TiHf2Se3Te3, nanosheet / PBE / work function: 4.92 eV
2H-WS2 (P63/mmc), (0001) in-plane biaxial strain of +1.5% / optB88-vdW (remark: without LO-TO splitting) / top zone-centre optical mode: 417 1/cm; vs experiment: WS2 (P63/mmc): highest zone-centre phonon = 438 cm⁻¹ (at 300 K, by infrared reflectance, on a pressed pellet)
wurtzite Si0.5Ge0.5 (P63mc), uniaxially strained by +1.2% along [11-20] / revPBE / calculated Eg^dir: 0.355 eV
SnSrO3 (Imma) / PBEsol (remark: doubtful) / reciprocal of the direction-averaged inverse hole effective mass: 1.633 mₑ
HgCd2S2Se (P3m1) / PET-OMAD-S (machine-learned potential) / ΔHf: -0.46 eV per atom
HgZn2MgSe4 (Pmm2) / HSE06@PBE / calculated Eg^dir: 1.529 eV
AlWHf (P-6m2), constrained to the TiWAl lattice / r2SCAN / calculated bandgap energy: 0.00 eV
SrBa2O3 (P-3m1) / PBE / electron effective mass m*: 0.50 mₑ
wurtzite AlSb (P63mc) / HSE03 / calculated bandgap energy: 1.42 eV; vs experiment: AlSb (zincblende, F-43m): band gap = 1.65 eV
Nb3SnPb2O9 (P-3m1), (0001) in-plane biaxial strain of +0.8% / r2SCAN / εzz (z normal to the (0001) plane): -1.348 %
bcc Fe (Im-3m) / LDA / magnetization M: 1.95 μB per atom; vs experiment: saturation moment per atom = 2.22 μB (magnetization)
KRuO4 (I41/a), +3% biaxial strain in the (110) plane / PBE / magnetization M: 0.16 μB per atom